[GGA-PBEsol] high-temperature V3O5 (space group C2/c), -3% biaxial strain in the (001) plane, other dimensions held: electronic DOS in a window of about ±0.4 eV centered on the Fermi energy = 0.674 states/eV per atom, spin polarisation in the vicinity of the Fermi level = 55.51 %, maximum spin magnetic moment on a single atom = 1.389 μB, average in-plane normal stress (+ tensile, − compressive) = -12.39 GPa [measured: unstrained V3O5 (P2/c): ordered moment = 0.67 μB (for V, 1.5 K, neutron powder diffraction)]